First-principles data

orthorhombic NaCuHf2Se5 (Cmcm) by MACE-MPA-0+D3(BJ) (machine-learned potential) => mean atomic volume 22.2 Å³ per atom; vs measured: volume = 23.10 Å³/atom (diffraction)